DFT results

Compound & Space group & Case & Method & Remark & Result & observed \\
\hline
elementary step cyclo[CCHCHCHCHCH]* → cyclo[CCCHCHCHCH]* + H* on the Ru(10-15) surface & - & - & optB88-vdW//rev-vdW-DF2 & not checked against measurements & ΔEr (each adsorbed species calculated separately) 0.07 eV & - \\
LiRuIn2 & Fm-3m & - & r2SCAN & - & a-axis lattice constant 6.466 Å & a = 6.439 Å (diffraction) \\
[In(C7H6N2)(H2O)5]3+ cation in aqueous media & - & octahedral, singlet, ligand bound by 1 ring N, protonated at ring N; ligand, in any protonation state: benzimidazole & ωB97M-V/SMD//B3LYP-D4 with no outer waters & - & Wiberg bond index (WBI) for In–N(ligand ring) 0.46; smallest In–O(water) Wiberg bond index (WBI) 0.31; In–H₂O Wiberg bond order (highest value) 0.32 & - \\
NO adsorbed on PtSi(011) with Si termination (axes b < a < c) & - & 1.58 nm² cell & optB88-vdW//rev-vdW-DF2 & not checked against measurements; the surface itself rearranges & average binding energy per adsorbate at 5.7 per nm², with negative meaning bound -1.47 eV; average binding energy per adsorbate at 6.3 per nm², with negative meaning bound -1.42 eV & - \\
the gas-phase ion-pair formation e⁻ + ZrCl2I → ZrClI⁺ + Cl⁻ + e⁻ & - & - & r²SCAN-D4//ωB97X-D3(BJ) & not checked against measurements & thermochemical threshold at 0 K 8.75 eV & - \\
gaseous AlH(NHtBu) & - & name: (tert-butylamido)hydridoaluminium & ωB97X-D3(BJ) & - & ZPVE 3.944 eV & - \\
gas-phase reaction Zr(tBu)(OMe)3 → Zr(OMe)3 + tBu & - & - & a collision-limit estimate on PBE0-D3(BJ) & not checked against measurements & log10 of an upper bound on the high-pressure rate constant in s⁻¹ at 200 °C -5.5; log10 of an upper bound on the high-pressure rate constant in s⁻¹ at 300 °C -0.9; log10 of an upper bound on the high-pressure rate constant in s⁻¹ at 400 °C 2.3 & - \\
bare W(110) & - & Mo(C6H6)2 adsorbed on a full inhibitor layer of butanethiol (bound by BuSH → C4H9* + S* + ½ H2; 2.7 per nm²), 1.48 nm² cell, gas at 10 Pa & transition-state theory on optB88-vdW//r²SCAN+rVV10 & not checked against measurements; a structure isn't fully relaxed; with estimated vibrations & common logarithm of the fraction of sites occupied by the intact molecule at equilibrium at 250 °C, disregarding reactions -4.4 & - \\
TaP (tantalum monophosphide) & I41md & unsupported Ø 0.92 nm nanowire with [110] axial orientation, made, 20 atoms per repeat, as Ta10P10, 300 K, current along the wire & PBEsol on rescaled r²SCAN geometries & not checked against measurements & ballistic conductance 3.14 G₀; ballistic conductance per unit cross-sectional area 0.368 ×10¹⁵ S/m²; conductance per unit cross section relative to bulk in the ballistic limit 6.78; conductivity normalised by its bulk value at the same constant τ 4.42 & - \\
Co (cobalt metal) & Fm-3m & substitutional tungsten & RPBE & this method missed its lab check & elastic dipole P, with Pij = P δij (positive for expansion of the host) 4.7 eV & - \\
[Ni(NH3)(H2O)5]2+ in water & - & octahedral, triplet & ωB97M-V/SMD//B3LYP-D4 with 12 explicit outer waters & - & net IAO charge on the outer-sphere waters 0.49 e & - \\
one Na atom on free-standing monolayer 1T-PtSe2 with one Se vacancy in the upper face & - & - & r²SCAN+rVV10 & not checked against measurements & through-sheet diffusion barrier from above, starting at the landing site 2.92 eV; energy barrier for penetration through the sheet from below, measured from the landing site 2.60 eV & - \\
the first intermediate in the aqueous cleavage of the Si-H bond of Si(SiH3)(OH)2-H (a cluster model of silicon) by F⁻ & - & 3 further explicit waters, etchant at 1 mol/L, associative path; at this point: adduct & ωB97M-V/SMD//B3LYP-D4 & - & WBI(Si–H_leaving) 0.85; net atomic charge of the silicon centre from intrinsic atomic orbitals 1.28 e; q_IAO(leaving H) -0.23 e; Si–F Wiberg index for the newly created bond 0.42 & - \\
gas-phase reaction Zr(NMe2)3(OSiH3) → Zr(NMe2)2(OSiH3) + NMe2 & - & - & a collision-limit estimate on PBE0-D3(BJ) & not checked against measurements & log10 of an upper bound on the high-pressure rate constant in s⁻¹ at 200 °C -18.9; log10 of an upper bound on the high-pressure rate constant in s⁻¹ at 300 °C -12.1; log10 of an upper bound on the high-pressure rate constant in s⁻¹ at 400 °C -7.3 & - \\
N_O defect in a-In-Ga-Zn-O with a cation ratio of In:Ga:Zn = 3:2:1 & - & at an O site originally bonded to Ga at 1.98 Å, Ga at 2.11 Å, In at 2.12 Å, In at 2.19 Å & HSE06 (relaxed in HSE06) & a learned potential made the glass; not checked against measurements, and a related check on crystals missed; one site in one model & effective correlation energy U_eff 0.06 eV & - \\
InGaZnO4 in a low-density amorphous state at 5.53 g/cm³ & - & O atom (bonded to 3 Ga at 1.86 to 1.89 Å), defect-free, quenched sample 6 & r2SCAN & such values missed their lab check; a learned potential made the glass & ¹⁷O NMR quadrupolar coupling parameter C_Q 5.54 MHz; EFG asymmetry parameter η 0.24 & - \\
β-Si3N4 & P63/m & Hf on Si's site next to Mg on Si's site, charge -2, C1 but nearly Cs symmetry, local vibrational mode: the 3rd highest of 4, mostly of atoms other than the defect's Mg & r2SCAN & may lie within the host's longitudinal optical band & isotopic shift in harmonic frequency on replacing ¹⁴N with ¹⁵N at a site 1.93 Å from the defect's Mg -24.1 cm^-1 & - \\
gas-phase dissociative electron attachment e⁻ + SnMeBr3 → SnBr3⁻ + CH3 & - & - & B2GP-PLYP-D3(BJ)//ωB97X-D3(BJ) & not checked against measurements & thermochemical threshold at 0 K -1.33 eV & - \\
zincblende gallium(III) phosphide & - & gallium–phosphorus divacancy, charge -1, spin 1/2, about Cs symmetry, nucleus: Ga with 4 P at 2.36 to 2.38 Å, 3.75 Å from the atom with the most spin, mean of 2 alike & PBEsol on HSE06 geometries & this charge is never the stable one & Voronoi spin population of the atom 0.011 electrons & - \\
amorphous ternary oxide containing indium and zinc in a mole ratio of 1 to 3 & - & O atom (bonded to 2 In and 1 Zn; 3.83 Å from the defect) at interstitial H (charge -1; as a hydroxyl; nearest metals Zn at 2.0 Å, Zn at 2.2 Å, Zn at 2.6 Å, In at 2.6 Å and Zn at 2.7 Å) & HSE06 on r²SCAN geometries & such values missed their lab check; a learned potential made the glass; it may ionize in a larger cell; metals trap two of the electrons, and in HSE06 such forms are almost never as stable as charge +1; the sign means little, as η is near 1 & ¹⁷O NMR quadrupolar coupling parameter C_Q -4.44 MHz & - \\
amorphous Al2O3 & - & reaction Al-O + H2 → Al-H + H-O of one molecule with one Al-O bond, at one 1.78 Å bond picked as typical, with the attacked Al bonded to 5 O, and the leaving O to 3 Al at angles of 129° and 136° to the bond & r²SCAN on r²SCAN+rVV10 geometries & not checked against measurements; a learned potential made the glass; the search is unsure in glasses with a metal & ΔE(free molecule + empty glass → pre-reaction complex) 0.40 eV & - \\
adsorbed BBB on Si-terminated tetragonal MoSi2(112) & - & - & rev-vdW-DF2 & - & net QTAIM charge on the adsorbate -2.13 e; work-function difference between the surface with and without the adsorbate, one adsorbate per 1.24 nm² 0.23 eV; highest-frequency harmonic mode of the adsorbate 1051 cm^-1 & - \\
beta-gallia & C2/m & carbon substituting for oxygen, charge +1, spin 1/2, on the O site with 3 Ga at a mean 1.87 Å, about Cs symmetry, nucleus: Ga with 5 O at 1.91 to 2.10 Å and 1 C at 2.27 Å, 2.27 Å from the atom with the most spin & HSE06 & this charge is never the stable one & Voronoi spin population of the atom 0.075 electrons; atomic s spin population ρs (PAW sphere) 0.013 electrons; PAW-sphere p spin population of the atom 0.033 electrons; integrated d spin density inside the atomic PAW sphere 0.023 electrons & - \\
tetragonal (P42/nmc) ZrO2:Ga with Ga at a cation-site fraction of 6.25% and compensating V_O at an O-site fraction of 1.56% & - & clamped to the polar phase's (111) plane at +1% biaxial strain, in its own lowest orientation, one quasi-random Zr30Ga2O63 cell & r²SCAN+rVV10 & - & effective CN of Ga 4.0; mean bond length of gallium atoms 1.898 Å; effective CN of Zr 6.4; mean bond length of zirconium atoms 2.144 Å; effective CN of O 3.1; mean bond length of oxygen atoms 2.126 Å & - \\
short-circuited TaN(110)/Hf0.5Zr0.5O2(001)/TaN(110) capacitor with a ferroelectric Pca2_1 film & - & 8 cation planes thick, ordered alloy, rock-salt TaN strained to fit the film, abrupt single-domain model, polarization counted from cubic fluorite, at the interface that the polarization points away from & r²SCAN+rVV10 & not checked against measurements; the film reconstructed here & 2D density of O(film)···Ta(electrode) close contacts 15.1 per nm²; min. contact length (film O to electrode Ta) 2.04 Å; average O–Ta contact length (O in the film, Ta in the electrode) 2.14 Å; 2D density of Zr(film)···N(electrode) close contacts 3.8 per nm²; min. contact length (film Zr to electrode N) 2.38 Å; average Zr–N contact length (Zr in the film, N in the electrode) 2.40 Å & - \\
adsorbed C2H5 on the Si-terminated (011) surface of MnP-type RhSi (axis convention b < a < c) & - & - & rev-vdW-DF2 & this method missed its lab check & formation energy with CH4(g) and H2(g) as reference states 0.44 eV & - \\
amorphous ternary oxide containing indium and zinc in a mole ratio of 1 to 2 & - & Zn atom (bonded to 5 O; 3.64 Å from the defect) at an O vacancy holding one H (charge -1; as H on metal; the missing O was bonded to 2 In and 2 Zn; nearest metals Zn at 1.9 Å, Zn at 2.0 Å, In at 2.2 Å, In at 2.4 Å and Zn at 3.3 Å) & LAK on r²SCAN geometries & such values missed their lab check; a learned potential made the glass; it may ionize in a larger cell; metals trap two of the electrons, and in HSE06 such forms are almost never as stable as charge +1 & ⁶⁷Zn NMR quadrupolar coupling parameter C_Q -23.8 MHz & - \\
the reaction CH2NCH* → CH2NC* + H* on Mo/N-terminated β-Mo2N(001) & - & - & r²SCAN+rVV10//rev-vdW-DF2 & not checked against measurements; the program warned about an electronic state & ΔEr (each adsorbed species calculated separately) 0.18 eV & - \\
bare Cu(100) & - & ordered monolayer of the phosphonic acid C8H19O3P (R-PO(OH)2 → RPO3* + H2, R = octyl), 4.51 molecules per nm², 2 per cell & rev-vdW-DF2 & this kind of calculation missed its lab check & adlayer thickness from the outermost atom of the uncoated surface to that of the adsorbates, disregarding hydrogen 11.0 Å & - \\
HF-adsorbed α-quartz SiO2 (0001) surface, 9.7 geminal silanol groups/nm² & - & coverage 0.70 per nm², intact & RPA@PBEsol//r²SCAN+rVV10 & not checked against measurements & Ead (negative values indicate attraction to the surface) -0.38 eV & - \\
interfacial Cl at coincident Mo(110)/3C-SiC(111) (Si-terminated) & - & one solute atom per 0.84 nm², matched at 6:5 surface cells, rotated by 19.5°, SiC strained by 2.3% and 0.2% & r2SCAN & not checked against measurements; an idealized interface, with no sites tried inside the SiC; includes a transfer of charge that parted faces wouldn't have & surface segregation energy E_seg^surf relative to substitution in bulk Mo, solute on the SiC fracture surface (negative if bound) -6.60 eV & - \\
RhHfGe & P-62m & r2SCAN structure & HSE06 & - & (ρ₀λ)_a, constant mean free path 27.1 ×10⁻¹⁶ Ω m²; ρλ along the c axis at constant λ 13.5 ×10⁻¹⁶ Ω m²; ρ0λ from the directionally averaged conductivity in the constant-mean-free-path approximation 20.3 ×10⁻¹⁶ Ω m² & - \\